First-principles data

CuBiS₂ (space group R3̄m, No. 166), (112̄0) surface plane, 10.4 Å film | LDA (remark: doubtful: it includes the strain energy of another functional's geometry) | surface energy γ: 0.49 J/m2
Ca₂GeSiN₄ (space group I4̄, No. 82), Ga_Si center, 1 in 4 | r2SCAN | a-axis length: 5.386 Å | unit-cell edge length c: 7.041 Å | ⟨dNN⟩ (dopant site, 4-fold coordination): 1.927 Å | volume change per atom: 1.459 %
Pt3Ni4 (space group R-3m), Ir substituting for Pt (next to 3 Ni and 9 Pt), 8.33% Ir | PBEsol | a-axis length: 2.648 Å | unit-cell edge length c: 43.98 Å | ⟨dNN⟩ (dopant site, 12-fold coordination): 2.667 Å | volume change per atom: -0.241 %
MgRhCo₂C (space group Pmmm, No. 47), Al_Mg center, 1 in 6 | PBEsol | density of electronic states g(E) within roughly 0.4 eV on either side of the Fermi level: 0.774 states/eV per atom | spin polarization near EF: -29.92 % | total magnetic moment per cell: 5.076 μ_B | maximum spin magnetic moment on a single atom: 0.447 μ_B
ZrTi₃C₂ (space group P3̄m1, No. 164), V_Ti (q = 0) center, 36-atom cell, from the pure elements | r2SCAN+D3(BJ)-ATM | defect formation enthalpy ΔHf: 4.58 eV
scheelite-type CaMoO₄, Lu_Mo center, 12.5% Lu | HISS (remark: doubtful) | theoretical largest spacing between adjacent energy levels near the Fermi level: 2.437 eV [measured: undoped CaMoO4 (I41/a): band gap 4.76 eV (single crystal, optical absorption edge)]
Tl₂MnCl₂Br₄ (space group I4/mmm, No. 139), (101) surface plane, 17.1 Å film | r2SCAN+rVV10 | total magnetic moment per atom: 0.33 Bohr magnetons per atom
Mn₇As₄ (space group P6̄m2, No. 187) | PBEsol+DMFT | theoretical band gap: 0.00 eV
HfO₂ (space group P4₂/nmc, No. 137), (101) surface plane, 14.6 Å film | HSE06 | theoretical lowest direct band-gap energy E_dir: 6.047 eV [measured: bulk HfO2 (monoclinic, P21/c): smallest direct gap 5.61 eV (powder, 300 K, diffuse reflectance)]
CsRbTe₃ (space group Cc, No. 9), Cs_Rb (q = 0) center, 30-atom cell | PBEsol | mean outward displacement of first-shell atoms from the defect site: 0.048 Å | maximum host-atom displacement: 0.066 Å
Pt5SSe5Te4 (space group P3m1), Br substituting for Se (site 2 of 5), 1 in 15 | HSE06+D3(BJ) | substitution energy: 0.77 eV
CuInHf₂O₆ (space group R3, No. 146), V_Cu (q = 0) center, 70-atom cell, from the pure elements | r2SCAN+rVV10 | defect formation enthalpy ΔHf: -0.36 eV
Sc₆Al₂CO (space group Fm3̄m, No. 225), Ga_Al center, 1 in 8 | r2SCAN | a-axis length: 8.860 Å | ⟨dNN⟩ (dopant site, 12-fold coordination): 3.127 Å | volume change per atom: -0.285 %
Ta₅Nb₂C₇ (space group R3̄m, No. 166), vanadium dopant on a Ta site (site 2 of 3), 6.67% V | r2SCAN | a-axis length: 3.153 Å | unit-cell edge length c: 54.01 Å | ⟨dNN⟩ (dopant site, 6-fold coordination): 2.199 Å | volume change per atom: -0.729 %
Ga₂Al₅As₇ (space group Imm2, No. 44), Alᵢ (q = 0) center, 28-atom cell | r2SCAN | maximum host-atom displacement: 1.786 Å
LiRhSe₂ (space group P3̄m1, No. 164), (101̄0) surface plane, 13.0 Å film | AM05 (remark: doubtful: it includes the strain energy of another functional's geometry) | surface energy γ: 0.83 J/m2
α-Mg₂C₃, Fe_Mg center, 1 in 16 | r2SCAN+rVV10 | total magnetic moment per cell: 4 μ_B | maximum spin magnetic moment on a single atom: 3.253 μ_B
TaNbC (space group P3m1, No. 156), Sc_Nb center (site 4 of 5), 20% Sc | r2SCAN | a-axis length: 3.128 Å | unit-cell edge length c: 25.09 Å | ⟨dNN⟩ (dopant site, 3-fold coordination): 2.283 Å | volume change per atom: 1.504 %
ZrSb (space group Cmcm, No. 63), (010) surface plane, 10.4 Å film | PBEsol | density of electronic states g(E) within roughly 0.2 eV on either side of the Fermi level: 0.730 states/eV per atom
TiIrGe (space group Pnma, No. 62) | r2SCAN+rVV10 | theoretical band gap: 0.00 eV [measured: band gap 0 eV (a metal, no gap)]
CaYAgCu (space group F4̄3m, No. 216), Ca_Y (q = 0) center, 32-atom cell | r2SCAN | mean outward displacement of first-shell atoms from the defect site: 0.097 Å | maximum host-atom displacement: 0.124 Å
Sr₂GeO₄ (space group P2₁/c, No. 14), Fe_Ge center, 1 in 4 | rSCAN | theoretical largest spacing between adjacent energy levels near the Fermi level: 0.969 eV | theoretical energy separation between the highest filled and lowest empty states: 0.754 eV
MgPtPdGe (space group F4̄3m, No. 216) | r2SCAN+rVV10 (remark: doubtful: it includes the strain energy of another functional's geometry) | ΔHf: -0.57 eV/atom
MgCu3Ga2 (space group P63/mmc), (10-10) surface, 10.8 Å film | r2SCAN | ⟨dNN⟩: 2.509 Å | film thickness measured between the outermost atomic centers: 9.795 Å | minimum distance between any two atoms: 2.412 Å
Ca₂SnS₄ (space group Ama2, No. 40), Sn_Ca (q = 0) center (8-fold site), 28-atom cell, from the pure elements | r2SCAN | defect formation enthalpy ΔHf: 4.23 eV
La2ZnVO6 (space group R-3), (11-20) surface, 5.6 Å film | LDA | maximum spin magnetic moment on a single atom: 0.994 μ_B
LaRh₄Ge₂ (space group P4₂/mnm, No. 136), (100) surface plane, 11.6 Å film | HSE06 | density of electronic states g(E) within roughly 0.2 eV on either side of the Fermi level: 0.431 states/eV per atom
alpha-RuP₄ (space group P2₁/c, No. 14), (010) surface plane, 4.7 Å film | PBEsol | VBM depth below vacuum: 5.25 eV
K₂CdSnS₄ (space group I4̄2m, No. 121), (001) surface plane, 6.7 Å film | PBEsol | surface energy γ: 0.73 J/m2
SrTaNO₂ (space group Pm, No. 6), V_O (q = 0) center (site 2 of 6), 30-atom cell, from the pure elements | MS1 (remark: doubtful: it includes the strain energy of another functional's geometry) | defect formation enthalpy ΔHf: 6.06 eV
In₂AlP₃ (space group Pm, No. 6), Zn_Al center (site 2 of 2), 1 in 4 | r2SCAN+D3(BJ)-ATM | substitution energy: 1.56 eV
Ta₃Ga₂N (space group P4₁32, No. 213), P_N center, 12.5% P | r2SCAN (remark: doubtful: the average over energy may be far from the value at the Fermi level itself, and can even change the other way) | density of electronic states g(E) within roughly 0.4 eV on either side of the Fermi level: 0.393 states/eV per atom